PET-OMat-S (machine-learned potential) predicts that Cd3ZnTe3S in Pmm2, No. 25 (-2% uniaxial strain along [001]) has a cell volume per atom of 31.6 Å³/atom.
r2SCAN meta-GGA gives B3AlN3As in Cm, No. 8 (remark: doubtful: the result may have an error that comes from the set-up or the analysis) an average distance from the B site to its first coordination shell of 1.682 Å.
HSE06 hybrid DFT predicts that Y3Sc2InN6 in P3m1 has a calculated lowest direct band-gap energy E_dir of 2.017 eV.
r2SCAN meta-GGA gives NiPt3 in Pm-3m, No. 221 (on the lattice of TaPt3) a near-Fermi-level density of states (DOS, window half-width ≈ 0.2 eV) of 1.394 states/eV per atom, a mean carrier speed at the Fermi energy of 2.981 10⁵ m/s and a maximum spin magnetic moment on a single atom of 1.110 μ_B.
DFT (PBEsol) gives cubic Laves phase YbCo2 (+3% biaxial strain in the (001) plane) (remark: doubtful) a cell volume per atom of 14.6 Å³/atom. Experimentally, unstrained YbCo2 (Fd-3m) has a volume of 15.04 Å³/atom (diffraction).
DFT (PBEsol) gives ZrVAl2 in P4/mmm, No. 123 an incompressibility of 127 GPa.
PET-OMat-S (machine-learned potential) predicts that Zr2WRh in P4/mmm (remark: without LO-TO splitting) has a highest-frequency Γ mode without LO–TO splitting of 237 1/cm.
r2SCAN meta-GGA gives CuNiSb in P4/nmm, No. 129 (on the lattice of RhNiSb) a mean nearest-neighbour distance of 2.589 Å and an average Cu-site bond length (13 nearest neighbors) of 2.972 Å.
HSE06 hybrid DFT predicts that MnCo5Ni2 in I4/mmm, No. 139 has a formation enthalpy of -0.23 eV/atom.
rVV10 predicts that BiSbSeTe2 in P2/m, No. 10 (+0.75% uniaxial strain along [010]) has a lowest optical-branch frequency at the BZ center (negative for an imaginary mode) of 39.13 1/cm.
SevenNet-0 (machine-learned potential) gives BaBS3 in P1 (remark: without LO-TO splitting) a highest-frequency Γ mode without LO–TO splitting of 834 1/cm.
r2SCAN+D3(BJ) predicts that Ruddlesden–Popper Sr4Ti3O10 (+1% biaxial strain in the (001) plane, other dimensions held) (remark: without LO-TO splitting) has a highest-frequency Γ mode without LO–TO splitting of 743 1/cm.
HISS predicts that In3GaP4 in R-3m, No. 166 has a near-Fermi-level density of states (DOS, window half-width ≈ 0.2 eV) of 0.385 states/eV per atom.
TM predicts that YGa3 in Pm-3m, No. 221 has a cell volume per atom of 18.4 Å³/atom.
HSE06 hybrid DFT gives Ba4N2HCl in R-3m an incompressibility of 39 GPa.
Hartree-Fock predicts that LiScNiSi in F-43m, No. 216 (remark: without LO-TO splitting) has a highest-frequency Γ mode without LO–TO splitting of 436 1/cm.
DFT-LDA gives BaSr2O3 in Immm a formation enthalpy of -2.86 eV/atom.
r2SCAN meta-GGA predicts that MnIrCoGe in F-43m, No. 216 (at 3 GPa) (remark: without LO-TO splitting) has a highest-frequency Γ mode without LO–TO splitting of 263 1/cm.
HSEsol gives Sc3RuAg2 in P4/mmm, No. 123 a cell volume per atom of 18.3 Å³/atom.
HSE12s gives Y3Hg2Ga in P4/mmm, No. 123 (on the lattice of Y3Au2Ga) a lowest optical-branch frequency at the BZ center (negative for an imaginary mode) of 58.74 1/cm.
PBEsol+DMFT gives TiAu2 in I4/mmm, No. 139 (+2.4% uniaxial strain along [100], other dimensions held) a highest long-lived on-site d-electron moment in the paramagnetic (PM) phase of 0.439 μ_B, an instantaneous d-shell moment (maximum over sites) of 1.692 μ_B and a quasiparticle mass enhancement of 1.507.
HSE06 hybrid DFT predicts that LaNi2P2 in I4/mmm, No. 139 has a near-Fermi-level density of states (DOS, window half-width ≈ 0.2 eV) of 0.271 states/eV per atom.
DFT-LDA gives HfHgS2 in P3m1, No. 156 a calculated band-gap energy of 0.28 eV.
r2SCAN meta-GGA predicts that CaCdNH in P63mc, No. 186 has a cell volume per atom of 15.0 Å³/atom.
DFT (PBEsol) predicts that AgZr4InC2 in P-6m2, No. 187 has a formation enthalpy of -0.64 eV/atom.
r2SCAN meta-GGA gives Ca2Si3GeO10 in P-1 a calculated density of 3.952 g/cc, a mean nearest-neighbour distance of 1.735 Å, a unit-cell parameter a of 5.297 Å, a cell parameter along the b axis of 5.351 Å, a c lattice constant of 6.667 Å and an average distance from Ge to its 4 nearest neighbors of 1.861 Å.
SevenNet-0 (machine-learned potential) gives Ga2Si2O7 in C2/m, No. 12 a cell volume per atom of 10.8 Å³/atom.
HSE06 hybrid DFT predicts that GaAlN2 in P-4m2, No. 115 (at 10 GPa) has a calculated lowest direct band-gap energy E_dir of 4.420 eV.
DFT (PBEsol) gives LaNbS4 in I41/a (remark: doubtful) an ε_∞ (isotropic average) of 9.326 and an isotropically averaged refractive index n(λ → ∞) of 3.054.
HSE06 hybrid DFT gives ZrAuGa2 in P4/mmm, No. 123 (remark: doubtful: the k-mesh, or the interpolation on it, may be too coarse) a near-Fermi-level density of states (DOS, window half-width ≈ 0.2 eV) of 0.265 states/eV per atom.
HSE06 hybrid DFT predicts that Ga3AlP3As in R3m, No. 160 has a calculated band-gap energy of 2.21 eV.
MACE-MPA-0+D3(BJ) (machine-learned potential) predicts that Ca4Bi6O13 in Amm2, No. 38 has a cell volume per atom of 16.1 Å³/atom.